formula	space group	system	method	remark	CBM depth below vacuum [eV]	measured
(001) anatase-type zirconium oxide surface	-	13.5 Å thick	DFT (PBE)	-	2.81	ZrO2 (phase not stated): electron affinity 2.4 eV
silicon(IV) oxide	-	film, in (0001) orientation,, ~7 Å thick, outermost O replaced by S	HSE06@PBE	-	3.78	-
(001) elemental silicon surface	#12	d_slab = 20.4 Å, hydrogen termination	TPSS	-	4.05	-
6H-ZnS	P63mc	(10-10) surface, 10.8 Å film	r2SCAN meta-GGA	-	3.71	ZnS (cubic, F-43m): electron affinity 3.9 eV (298 K)
Ca1 Cl6 Mg2	#12	2D sheet, 2 ML	optB88-vdW	-	2.95	-
(101̄1) titanium(IV) oxide surface	#180	7.8 Å thick	DFT (PBE)	-	4.39	TiO2 (phase not stated): electron affinity 4 eV
thenardite (Na2SO4)	Fddd	(010) surface, 11.9 Å film	WC	-	1.34	-
brucite H₂MgO₂	-	2D sheet, layer count 1	TPSS	-	0.98	-
(010) ordered Ge₀.₇₅Sn₀.₂₅ surface	#11	d_slab = 4.1 Å, hydrogen termination	DFT (PBEsol)	-	2.93	-
gallium monosulfide	-	Br substituting for S (BrS) in a sheet, 1 of 18 replaced	HSE06 hybrid DFT	doubtful	3.77	-
(112̄0) ordered Ga₀.₅Al₀.₅As surface	#156	8.0 Å thick	DFT (PBE)	-	3.79	-
(100) As2 Ga1 In2 P1 surface	#119	8.4 Å thick	DFT (PBE)	-	4.06	-
SnBiSbTe4	R3m	sheet, 1 layer	rev-vdW-DF2	-	4.52	-
(010) ordered Cd₀.₇₅Zn₀.₂₅Se surface	#8	10.5 Å thick	PBEsol+D3(BJ)	-	4.08	-
(100) ordered PbSe₀.₆Te₀.₄ surface	#12	12.7 Å thick	DFT (PBEsol)	-	3.92	-
Br3 Cl1 F2 V2	-	2D sheet	HSE03	doubtful	5.38	-
SnS2	Fd-3m	(001) surface, 5.3 Å film	DFT (PBE)	-	4.77	SnS2 (2H polytype, hexagonal layered, P-3m1): electron affinity 4.16 eV (single crystal, (001) face, 300 K, IPES and XPS secondary electron cut-off)
(100) Pb1 Se1 Sn1 Te1 surface	#129	8.8 Å thick	DFT (PBEsol)	-	3.92	-
Bi1 Sb1 Se1 Te2	-	neutral Te vacancy (VTe) (next to 2 Bi and 1 Sb) in a sheet, cell size N_atoms = 20	HSE06@PBE	doubtful	4.10	-
(010) copper silver sulfide surface	#63	13.4 Å thick	HSE06 hybrid DFT	-	4.24	-
(100) ordered Mg₀.₂Zn₀.₈S surface	#82	17.1 Å thick	DFT (PBE)	-	4.34	-
GaAlPSb	P3m1	(11-20) surface, 4.1 Å film	DFT (PBEsol)	-	3.93	-
Ga3PSb2	Imm2	(010) surface, 19.0 Å film	HSE06 hybrid DFT	doubtful: the step to a band edge, which was taken from another method's bands, may not hold here	4.00	-
2H-tungsten(IV) sulfide	#194	2D sheet, 2 ML	DFT (PBE)	-	3.90	WS2 (R3m): electron affinity 3.62 eV (film, 1 layer, inverse photoemission with UPS)
cadmium dichloride	-	2D sheet	TPSS	-	3.80	-
(010) As1 Ga1 In2 P2 surface	#44	12.2 Å thick	DFT (PBE)	-	3.90	-
(110) ordered Ge₀.₅Si₀.₅O₂ surface	#20	10.2 Å thick	DFT (PBE)	-	4.51	-
CsBiF6	R-3	(11-20) surface, 12.4 Å film	r2SCAN+rVV10	-	6.70	-
(100) As1 Ga3 Sb2 surface	#44	8.6 Å thick	PBE+D3(BJ)	-	3.97	-
1T-HfS2	P-3m1	sheet, 1 layer	DFT-LDA	-	5.40	-
(112̄0) CuPt-ordered GaP₀.₅As₀.₅ surface	#160	4.0 Å thick	DFT (PBE)	-	4.27	-
S1 Se1 Sn1	#156	2D sheet, layer count 1	PBE+D3	doubtful	5.08	-